LDA (VWN) predicts that cubic LiScPtSi (space group F-43m, cubic) has a hole eff. mass (directional harmonic avg.) of 0.369 m_0.
DFT (PBEsol) predicts that monoclinic Ca2NbO3 (space group C2/m, monoclinic) has a mean Nb-site bond distance (CN = 6) of 2.271 Å.
r²SCAN+D3(BJ) gives monoclinic AuAsS2 (space group Pm, monoclinic) a theoretical Eg^dir of 0.638 eV.
vdW-DF3-opt1 predicts that trigonal Si2CGe (space group P3m1, trigonal) ((0001) plane strained biaxially by +0.8%) has an electronic DOS in a window of about ±0.2 eV centered on the Fermi energy of 0.209 states/eV per atom, a mean magnitude of the group velocity on the Fermi surface of 4.611 10⁵ m/s, an E_strained − E_unstrained of 1.221 meV atom⁻¹ and a direction-averaged in-plane stress σip (positive for tension) of 1.736 GPa.
DFT (PBEsol) gives Y2Pt3RhAl2 (space group P3m1) a room-temperature resistivity of 20.3 μΩ-cm.
HSE06 hybrid DFT gives AlN (space group F-43m) (at 3 GPa) a theoretical Eg^dir of 5.704 eV. In the lab, AlN (F-43m) shows a smallest direct gap of 5.93 eV (film, spectroscopic ellipsometry).
r2SCAN meta-GGA predicts that monoclinic Sc3HfZr2Ni6 (space group C2/m, monoclinic) ((001) plane strained biaxially by +1%) (remark: without LO-TO splitting) has an ω_max(Γ) of 239 cm⁻¹.
HISS gives SnTiS2Se2 (space group P3m1) a theoretical bandgap of 1.06 eV.
r²SCAN+D3(BJ) gives rhombohedral Mg2AsSbO6 (space group R-3, rhombohedral) a theoretical bandgap of 2.29 eV.
r2SCAN meta-GGA gives Zr2TiPd3Zn6 (space group Imm2) an electronic DOS in a window of about ±0.4 eV centered on the Fermi energy of 0.426 states/eV per atom, an ω_max(Γ) of the simulation cell of 266.3 cm⁻¹ and a mixing energy relative to TiPdZn2 and ZrPdZn2 in the F-43m structure of -0.808 meV atom⁻¹.
MACE-MPA-0 (machine-learned potential) gives tetragonal ScZr3Al2 (space group P-4m2, tetragonal) a second-order elastic constant C44 of 3.62 GPa and a νH of 0.419.
optB86b-vdW gives cubic Ag3SO4F (space group P-43m, cubic) (in the Ag3SeO4F lattice) a theoretical bandgap of 0.74 eV.